HSE06 run on BaNiPdP4 in I-4m2, -1.5% uniaxial strain along [100] finished: V/N = 18.5 Å3/atom
GGA-PBEsol run on Rb2NaTa3O9 in P-3m1 (remark: without LO-TO splitting) finished: highest Γ-point phonon frequency = 887 1/cm
AM05 run on Rh7Sn3 in C2/m finished: density of states N(E) averaged over approximately EF ± 0.2 eV = 0.677 states/eV per atom
HSE12s run on SnI2 in Pnma finished: calculated E_gap = 2.59 eV [observed: SnI2 (C2/m): optical gap = 2.57 eV (the direct exciton band, at 13 K, by polarised reflectivity, on a single crystal)]
GGA-PBEsol run on Fe2Co7Pt3 in Cm, -1% biaxial strain parallel to (001) finished: density of states N(E) averaged over approximately EF ± 0.4 eV = 1.049 states/eV per atom, spin polarization near the Fermi level = -45.32 %, highest spin magnetic moment among all atomic sites = 2.710 Bohr magnetons, strain energy per atom = 3.251 meV per atom, mean in-plane stress σ∥ (positive = tensile) = -4.507 GPa
r²SCAN+SOC run on Hf3Ta5N8 in Amm2 finished: V/N = 10.9 Å3/atom
HSE06 run on InGa4P4Sb in Imm2, -1% biaxial strain parallel to (001) finished: unit-cell parameter a = 3.949 Å, cell length b = 20.02 Å, cell parameter along the c axis = 5.698 Å, D_calc = 4.713 g/cm3, ⟨dNN⟩ = 2.405 Å, shortest Sb nearest-neighbour distance = 2.608 Å
HSE06 run on WAl8 in I4/mmm, +1% biaxial strain parallel to (001) finished: V/N = 16.0 Å3/atom
GGA-PBEsol run on Sr2Cu6Sn in C2/m finished: V/N = 18.0 Å3/atom
r²SCAN run on Al4Co in Cmmm finished: density of states N(E) averaged over approximately EF ± 0.2 eV = 0.252 states/eV per atom
rVV10 run on UNTe in P4/nmm finished: magnetization M = 0.33 μ_B/atom
mTASK run on CoPtNi2Si4 in I4mm finished: density of states N(E) averaged over approximately EF ± 0.2 eV = 0.251 states/eV per atom
GGA-PBEsol run on SrB2PtO6 in R-3, -3.6% biaxial strain parallel to (0001) finished: electron effective mass = 2.35 m₀
GGA-PBEsol run on Ag2ZnSiSSe3 in Cm finished: electron effective mass = 0.10 m₀
r²SCAN+D3(BJ) run on ZnAs2Te in R3m, -0.5% biaxial strain parallel to (0001) finished: V/N = 24.6 Å3/atom
MACE-MPA-0 (machine-learned potential) run on Hf5Sb4 in I4/m finished: K0 = 45 GPa
PBEsol+DMFT run on MoMnAs in P4/nmm (remark: not the ground state) finished: largest screened d-shell local moment in the paramagnetic phase = 2.856 Bohr magnetons, largest instantaneous d-electron local moment = 3.194 Bohr magnetons
rVV10 run on TiPt2Se5Te in P3m1 finished: density of states N(E) averaged over approximately EF ± 0.2 eV = 0.267 states/eV per atom
HSEsol run on CsMgIrCl6 in P312 finished: V/N = 29.3 Å3/atom
LDA run on CsNa2AsSe4 in I-42m finished: calculated E_gap = 1.05 eV
HSEsol run on BaNdMn2O5 in P4/mmm finished: magnetization M = 1.33 μ_B/atom
r²SCAN run on NdNiAl2 in Cmcm finished: magnetization M = 0.90 μ_B/atom
r²SCAN run on Zr2TiAg3 in P4/mmm finished: ΔEf = 0.03 eV/atom
GGA-PBEsol run on Cs2AuRhF6 in Fm-3m, lattice fixed to that of Cs2AgRhF6 finished: absorption edge at α = 10 μm⁻¹ = 1.625 eV, reflectivity at 589 nm = 23.64 %, optical constant n at 589 nm = 1.949, k (589 nm) = 1.230, optical constant n at 193 nm = 1.692, k (193 nm) = 0.555
GGA-PBEsol run on Ba2SrCdTe4 in P2/m finished: V/N = 36.6 Å3/atom
rev-vdW-DF2 run on Sr3SnH2 in Cmcm (remark: doubtful: it includes the strain energy of another functional's geometry) finished: ΔEf = -0.64 eV/atom
r²SCAN run on Ag2CoSnS4 in I-4, +1% biaxial strain parallel to (001) finished: (001) out-of-plane strain = -1.487 %
r²SCAN run on Ta2AlC MAX phase finished: C33 = 350.3 GPa, C44 = 163.5 GPa, Voigt-Reuss-Hill Poisson ratio ν_VRH = 0.242, aggregate compressional wave velocity VP = 5.714 km s⁻¹, transverse acoustic velocity vT in polycrystalline form = 3.333 km s⁻¹, Debye temperature (elastic) = 453.9 K [observed: Poisson's ratio = 0.2 (211 MAX phase), longitudinal speed of sound = 5350 m/s (211 MAX phase), transverse speed of sound = 3250 m/s (211 MAX phase), Debye temperature = 326 K (211 MAX phase, calorimetric)]
vdW-DF-cx run on FeAlSi2 in Cmcm finished: density of states N(E) averaged over approximately EF ± 0.2 eV = 0.366 states/eV per atom
PBEsol+U+SOC run on RbPrS2 in R-3m finished: magnetization M = 0.48 μ_B/atom
rSCAN run on TaAs2 in C2/m finished: calculated E_gap = 0.00 eV
HSE06 run on CuAgSbO3 in Pc finished: calculated E_gap = 2.54 eV